DFT results

GaAlO3 (space group R32) was studied in DFT-PBEsol, where its V/N equals 9.1 Å³/atom.

Within PET-OMat-S (machine-learned potential), the platinum palladium nickel silicide PtPdNi<sub>2</sub>Si<sub>4</sub> (space group Pm) is found to have a V/N of 13.7 Å³/atom.

Within DFT (LDA), Co<sub>2</sub>SSe (space group P4mm) is found to have a V/N of 15.6 Å³/atom.

Within SevenNet-0 (machine-learned potential), cubic FeIrPt₂ (space group Fm3̄m) is found to have a V/N of 14.6 Å³/atom.

Within DFT-PBEsol, rock-salt LaS (space group Fm-3m) (at 1.5 GPa) is found to have a V/N of 24.0 Å³/atom. In experiments on LaS (Fm-3m) at ambient pressure, the volume is 25.08 Å³/atom (diffraction).

Within EAM (force field), the Fe-Co compound FeCo<sub>3</sub> (space group Pmmm) is found to have a V/N of 11.2 Å³/atom.

Within DFT (r2SCAN), Mg<sub>2</sub>STe (space group P4/mmm) is found to have a V/N of 22.2 Å³/atom.

Within DFT-PBE, the Y-In compound YIn<sub>3</sub> (space group Pm-3m) (pressurized to 10 GPa) is found to have a V/N of 22.0 Å³/atom. As measured, YIn3 (Pm-3m) at ambient pressure has a volume of 24.33 Å³/atom (diffraction).

O<sub>2</sub>Si (space group Cc) was studied in PET-OMAD-S (machine-learned potential), where its V/N equals 15.4 Å³/atom. In experiments on it, the volume is 14.74 Å³/atom (diffraction).

Within DFT (LDA), HgMgSeTe (space group R3m) is found to have a V/N of 29.8 Å³/atom.

cubic CaMoO<sub>3</sub> (pressurized to 3 GPa) was studied in DFT-PBEsol, where its V/N equals 11.9 Å³/atom. Experiment gives CaMoO3 (Pnma) at ambient pressure a volume of 11.84 Å³/atom (diffraction).

hcp Pd (space group P63/mmc) was studied in DFT-PBE, where its V/N equals 15.4 Å³/atom. Measurements on Pd (Fm-3m) find a volume of 14.75 Å³/atom (diffraction).

Within SCAN, the lanthanum boride LaB<sub>6</sub> (space group Pm-3m) (+1.5% uniaxial strain parallel to [001]) is found to have a V/N of 10.3 Å³/atom. As measured, unstrained LaB6 (Pm-3m) has a volume of 10.26 Å³/atom (diffraction).

Within DFT (r2SCAN), the hafnium niobium titanium silicide HfNbTi<sub>2</sub>Si<sub>4</sub> (space group Pmmm) (pressurized to 2.5 GPa) is found to have a V/N of 15.3 Å³/atom.

BInP<sub>2</sub> (space group P-4m2) was studied in RPBE+D3, where its V/N equals 17.9 Å³/atom.

Ta2NbCN2 (space group Pm) (+0.75% uniaxial strain along [010]) was studied in DFT-PBE, where its V/N equals 11.9 Å³/atom.

Fe3CoPdNi (space group Amm2) (+0.75% uniaxial strain along [001]) was studied in EAM (force field), where its V/N equals 12.1 Å³/atom.

Within DFT (r2SCAN), GeSiSn (space group Cm) (under biaxial strain of +0.8% in the (100) plane) is found to have a V/N of 25.8 Å³/atom.

Within MACE-MPA-0 (machine-learned potential), CdGe<sub>2</sub>O<sub>6</sub>Zn (space group R3) is found to have a V/N of 11.1 Å³/atom.

Within PET-MAD-S 1.6 (machine-learned potential), HfZr5N6 (space group C2/m) is found to have a V/N of 12.1 Å³/atom.

the tantalum oxide Ta<sub>2</sub>O<sub>5</sub> (space group Pmmn) (+3% uniaxial strain parallel to [001]) was studied in PET-OMAD-S (machine-learned potential), where its V/N equals 14.0 Å³/atom. Experimentally, unstrained Ta2O5 (Pmmm) has a volume of 12.73 Å³/atom (diffraction).

Within DFT-PBE, the Ti-Al compound TiAl (space group P-6m2) is found to have a V/N of 16.7 Å³/atom.

AsIn<sub>3</sub>PSb (space group Cm) (under biaxial strain of +2.25% in the (001) plane) was studied in PET-MAD-S 1.6 (machine-learned potential), where its V/N equals 30.1 Å³/atom.

Within revTPSS, the W-Mo compound WMo (space group Cmmm) is found to have a V/N of 15.7 Å³/atom.

Within r2SCAN+rVV10, CCl<sub>2</sub>Ti<sub>2</sub> MXene is found to have a V/N of 15.4 Å³/atom.

Within SevenNet-0 (machine-learned potential), Al<sub>4</sub>AsP<sub>2</sub>Sb (space group Pmm2) (-1.5% uniaxial strain parallel to [001]) is found to have a V/N of 23.2 Å³/atom.

Within DFT-PBE, the lead zirconium oxide PbZrO<sub>3</sub> (space group Amm2) (under biaxial strain of -2.4% in the (001) plane) is found to have a V/N of 14.6 Å³/atom. Experimentally, unstrained PbZrO3 (Amm2) has a volume of 14.36 Å³/atom (diffraction).

AsIn<sub>2</sub>P (space group P-4m2) (pressurized to 2 GPa) was studied in DFT-PBEsol, where its V/N equals 26.4 Å³/atom.

Within rev-vdW-DF2, MoReS<sub>3</sub>Se (space group Pmm2) (-1.6% uniaxial strain parallel to [010]) is found to have a V/N of 18.0 Å³/atom.

Within DFT (r2SCAN), TaC (space group F-43m) is found to have a V/N of 13.9 Å³/atom. Experiment gives TaC (Fm-3m) a volume of 11.04 Å³/atom (diffraction).

Within DFT (LDA), B<sub>2</sub>GaN<sub>3</sub> (space group C2/m) is found to have a V/N of 10.3 Å³/atom.

Within PBE+U, the lutetium chromium oxide LuCrO<sub>3</sub> (space group Pnma) is found to have a V/N of 10.9 Å³/atom.